- orthorhombic MgZr2SnO6 in Ibca: r2SCAN+rVV10 magnetization M 0.00 μ_B/atom
- triclinic Nb7C2 in P-1, no spin: r2SCAN meta-GGA calculated energy gap 0.00 eV
- monoclinic SrFe2O4 in P21: r2SCAN+U magnetization M 0.00 μ_B/atom
- In3P2 in Cmc21: r2SCAN+rVV10 ΔEf -0.27 eV/atom
- orthorhombic LaAuRuO4 in Pbcm: r2SCAN meta-GGA magnetization M 0.00 μ_B/atom
- rhombohedral Ni2Fe10O15(SeO3)2 in R32, double counting: following, kelvin: 600: PBEsol+DMFT at 600 K, paramagnetic PM-state E_gap (DMFT) 3.6 eV, DMFT long-time local moment along one axis in the paramagnetic state, maximum over sites 4.72 μ_B, maximum DMFT instantaneous local moment √⟨m_z²⟩ 4.74 μ_B
- tetragonal Sn(OH)Br in P-421c, no spin: r2SCAN+rVV10 ΔEf -1.08 eV/atom
- triclinic Sr5GeAs2 in P-1: r2SCAN meta-GGA average volume per atom 33.6 Å³/atom
- cubic TiV3Ru8SnGe3 in Pm-3m, double counting: fixed, bands: r2scan, kelvin: 600: r2SCAN+DMFT at 600 K with a fixed double counting, paramagnetic PM-state E_gap (DMFT) 0.0 eV, DMFT long-time local moment along one axis in the paramagnetic state, maximum over sites 0.90 μ_B, maximum DMFT instantaneous local moment √⟨m_z²⟩ 1.94 μ_B
- orthorhombic ZnNbN in Pmm2: r2SCAN meta-GGA ΔEf -0.77 eV/atom
- CaCu2MnTc4O12 in Immm: r2SCAN+U net magnetization μ₀M with unconstrained spin directions 0.14 T, net magnetisation per magnetic atom with non-collinear spins allowed 0.36 μ_B
- Pd3Tl in P63/mmc: DFT-LDA average volume per atom 15.7 Å³/atom; vs expt.: Pd3Tl (I4/mmm): volume 16.11 Å³/atom (diffraction)